DFT results

When Ru3Al2Si3 in P-1 is calculated with r2SCAN meta-GGA, the modulus of elasticity in shear is 120 GPa, the elastic modulus (E) is 299 GPa, the Poisson's ratio is 0.25, the density ρ is 6.58 g/cm³, the modulus of hydrostatic compression is 198 GPa and the universal anisotropic index is 0.11.
We ran r2SCAN meta-GGA on BaPd(SeO3)2 in C2/c and found that its modulus of elasticity in shear is 13.6 GPa, its elastic modulus (E) is 36.9 GPa, its Poisson's ratio is 0.35, its density ρ is 4.78 g/cm³, its modulus of hydrostatic compression is 35.5 GPa and its universal anisotropic index is 4.3.
When Ti2GaAl5 in Pbam is calculated with r2SCAN meta-GGA, the modulus of elasticity in shear is 74.3 GPa, the elastic modulus (E) is 184 GPa, the Poisson's ratio is 0.24, the density ρ is 4.05 g/cm³, the modulus of hydrostatic compression is 116 GPa and the universal anisotropic index is 0.06.
We ran r2SCAN meta-GGA on HfIr2Cu in P4/mmm and found that its modulus of elasticity in shear is 107 GPa, its elastic modulus (E) is 281 GPa, its Poisson's ratio is 0.31, its density ρ is 17.5 g/cm³, its modulus of hydrostatic compression is 245 GPa and its universal anisotropic index is 0.31.
When Ba2ScAs2 in Ibam is calculated with r2SCAN+rVV10, the modulus of elasticity in shear is 17.1 GPa, the elastic modulus (E) is 45.1 GPa, the Poisson's ratio is 0.32, the density ρ is 4.85 g/cm³, the modulus of hydrostatic compression is 41.9 GPa and the universal anisotropic index is 0.50.
When Lu2Si2O7 in C2/m is calculated with r2SCAN meta-GGA, the modulus of elasticity in shear is 70.5 GPa, the elastic modulus (E) is 184 GPa, the Poisson's ratio is 0.31, the density ρ is 6.24 g/cm³, the modulus of hydrostatic compression is 157 GPa and the universal anisotropic index is 1.1. In experiments on it, the Young's modulus is 198 GPa (beta (type C), ceramic, 300 K, nanoindentation) and the density is 6.23 g/cm³ (thortveitite type, monoclinic).
When CuV2O6 in P-1 is calculated with r2SCAN meta-GGA, the modulus of elasticity in shear is 30.0 GPa, the elastic modulus (E) is 72.8 GPa, the Poisson's ratio is 0.21, the density ρ is 3.93 g/cm³, the modulus of hydrostatic compression is 13.7 GPa and the universal anisotropic index is 11.
When Sr2Au6Si3 in P-62m is calculated with r2SCAN meta-GGA, the modulus of elasticity in shear is 26.8 GPa, the elastic modulus (E) is 72.6 GPa, the Poisson's ratio is 0.35, the density ρ is 10.5 g/cm³, the modulus of hydrostatic compression is 82.4 GPa and the universal anisotropic index is 0.90.
When Hf2Ni7 in C2/m is calculated with r2SCAN meta-GGA, the modulus of elasticity in shear is 85.5 GPa, the elastic modulus (E) is 226 GPa, the Poisson's ratio is 0.32, the density ρ is 11.4 g/cm³, the modulus of hydrostatic compression is 207 GPa and the universal anisotropic index is 0.54.
When ZnBe2S3 in Fdd2 is calculated with r2SCAN meta-GGA, the modulus of elasticity in shear is 55.3 GPa, the elastic modulus (E) is 138 GPa, the Poisson's ratio is 0.25, the density ρ is 3.11 g/cm³, the modulus of hydrostatic compression is 90.3 GPa and the universal anisotropic index is 0.50.
We ran r2SCAN meta-GGA on Sc4Co3Ru in P4/mmm and found that its modulus of elasticity in shear is 65.9 GPa, its elastic modulus (E) is 164 GPa, its Poisson's ratio is 0.24, its density ρ is 6.03 g/cm³, its modulus of hydrostatic compression is 106 GPa and its universal anisotropic index is 0.19.
We ran r2SCAN meta-GGA on ScIr5Al4 in P4/mmm and found that its modulus of elasticity in shear is 112 GPa, its elastic modulus (E) is 288 GPa, its Poisson's ratio is 0.29, its density ρ is 13.1 g/cm³, its modulus of hydrostatic compression is 227 GPa and its universal anisotropic index is 0.42.
When BaFeRuAs2 in I-4m2 is calculated with r2SCAN meta-GGA, the modulus of elasticity in shear is 33.8 GPa, the elastic modulus (E) is 88.1 GPa, the Poisson's ratio is 0.30, the density ρ is 6.97 g/cm³, the modulus of hydrostatic compression is 74.6 GPa and the universal anisotropic index is 0.52.
When ZrTi3Co2 in Cmcm is calculated with r2SCAN meta-GGA, the modulus of elasticity in shear is 34.5 GPa, the elastic modulus (E) is 95.6 GPa, the Poisson's ratio is 0.39, the density ρ is 6.24 g/cm³, the modulus of hydrostatic compression is 141 GPa and the universal anisotropic index is 4.1.
We ran r2SCAN meta-GGA on Sc4Ir2Al in R-3m and found that its modulus of elasticity in shear is 36.5 GPa, its elastic modulus (E) is 99.4 GPa, its Poisson's ratio is 0.36, its density ρ is 7.30 g/cm³, its modulus of hydrostatic compression is 119 GPa and its universal anisotropic index is 0.49.
We ran r2SCAN meta-GGA on Ca3Rh8B6 in Fmmm and found that its modulus of elasticity in shear is 95.6 GPa, its elastic modulus (E) is 244 GPa, its Poisson's ratio is 0.28, its density ρ is 7.36 g/cm³, its modulus of hydrostatic compression is 181 GPa and its universal anisotropic index is 0.14.
We ran r2SCAN meta-GGA on Sc2WRu3 in P-3m1 and found that its modulus of elasticity in shear is 103 GPa, its elastic modulus (E) is 265 GPa, its Poisson's ratio is 0.29, its density ρ is 10.2 g/cm³, its modulus of hydrostatic compression is 209 GPa and its universal anisotropic index is 0.25.
When HfTaMoRh in F-43m is calculated with r2SCAN meta-GGA, the modulus of elasticity in shear is 101 GPa, the elastic modulus (E) is 262 GPa, the Poisson's ratio is 0.30, the density ρ is 13.8 g/cm³, the modulus of hydrostatic compression is 218 GPa and the universal anisotropic index is 0.34.
We ran r2SCAN+rVV10 on C12H7CuN6O2 in P21 and found that its modulus of elasticity in shear is 6.8 GPa, its elastic modulus (E) is 18.0 GPa, its Poisson's ratio is 0.32, its density ρ is 1.73 g/cm³, its modulus of hydrostatic compression is 15.9 GPa and its universal anisotropic index is 3.2.
When Yb2Au2Pb in P4/mbm is calculated with r2SCAN meta-GGA, the modulus of elasticity in shear is 26.3 GPa, the elastic modulus (E) is 69.7 GPa, the Poisson's ratio is 0.32, the density ρ is 13 g/cm³, the modulus of hydrostatic compression is 65.9 GPa and the universal anisotropic index is 0.35.
When Y2RhPd in P4/mmm is calculated with r2SCAN meta-GGA, the modulus of elasticity in shear is 35.3 GPa, the elastic modulus (E) is 95.5 GPa, the Poisson's ratio is 0.35, the density ρ is 7.78 g/cm³, the modulus of hydrostatic compression is 106 GPa and the universal anisotropic index is 0.02.
When alluaudite Na2Fe3(PO4)3 is calculated with r2SCAN+U, the modulus of elasticity in shear is 40.1 GPa, the elastic modulus (E) is 108 GPa, the Poisson's ratio is 0.35, the density ρ is 3.77 g/cm³, the modulus of hydrostatic compression is 116 GPa and the universal anisotropic index is 3.4.
We ran r2SCAN meta-GGA on Zr5Mn4Cu in P4/mmm and found that its modulus of elasticity in shear is 40.9 GPa, its elastic modulus (E) is 106 GPa, its Poisson's ratio is 0.30, its density ρ is 6.57 g/cm³, its modulus of hydrostatic compression is 87.9 GPa and its universal anisotropic index is 0.87.
When cubic Ba2BiTaO6 in Fm-3m is calculated with r2SCAN meta-GGA, the modulus of elasticity in shear is 61.9 GPa, the elastic modulus (E) is 162 GPa, the Poisson's ratio is 0.31, the density ρ is 7.93 g/cm³, the modulus of hydrostatic compression is 141 GPa and the universal anisotropic index is 0.92.
We ran r2SCAN meta-GGA on CaScZrPt2 in I-4m2 and found that its modulus of elasticity in shear is 28.6 GPa, its elastic modulus (E) is 78.6 GPa, its Poisson's ratio is 0.37, its density ρ is 8.26 g/cm³, its modulus of hydrostatic compression is 103 GPa and its universal anisotropic index is 0.31.
When Co2Ni2Pt in C2/m is calculated with r2SCAN meta-GGA, the modulus of elasticity in shear is 90.7 GPa, the elastic modulus (E) is 239 GPa, the Poisson's ratio is 0.32, the density ρ is 12.2 g/cm³, the modulus of hydrostatic compression is 214 GPa and the universal anisotropic index is 1.2.
When WFeRhPt in I-4m2 is calculated with r2SCAN meta-GGA, the modulus of elasticity in shear is 137 GPa, the elastic modulus (E) is 351 GPa, the Poisson's ratio is 0.28, the density ρ is 15.8 g/cm³, the modulus of hydrostatic compression is 272 GPa and the universal anisotropic index is 1.0.
We ran r2SCAN meta-GGA on rocksalt LuS in Fm-3m and found that its modulus of elasticity in shear is 50.3 GPa, its elastic modulus (E) is 131 GPa, its Poisson's ratio is 0.30, its density ρ is 8.92 g/cm³, its modulus of hydrostatic compression is 111 GPa and its universal anisotropic index is 3.7.
When Ca2ZnSn in P21/m is calculated with r2SCAN meta-GGA, the modulus of elasticity in shear is 29.0 GPa, the elastic modulus (E) is 69.7 GPa, the Poisson's ratio is 0.20, the density ρ is 3.95 g/cm³, the modulus of hydrostatic compression is 38.1 GPa and the universal anisotropic index is 0.61.
We ran r2SCAN+rVV10 on Tl3I2Br in Immm and found that its modulus of elasticity in shear is 6.4 GPa, its elastic modulus (E) is 17.4 GPa, its Poisson's ratio is 0.35, its density ρ is 6.56 g/cm³, its modulus of hydrostatic compression is 19.4 GPa and its universal anisotropic index is 13.
When Cs2S2O3·H2O in C2/m is calculated with r2SCAN meta-GGA, the modulus of elasticity in shear is 8.8 GPa, the elastic modulus (E) is 22.9 GPa, the Poisson's ratio is 0.31, the density ρ is 3.57 g/cm³, the modulus of hydrostatic compression is 19.0 GPa and the universal anisotropic index is 1.4.
When ScRhIn2 in I4/mmm is calculated with r2SCAN meta-GGA, the modulus of elasticity in shear is 41.3 GPa, the elastic modulus (E) is 107 GPa, the Poisson's ratio is 0.30, the density ρ is 7.96 g/cm³, the modulus of hydrostatic compression is 88.4 GPa and the universal anisotropic index is 0.43.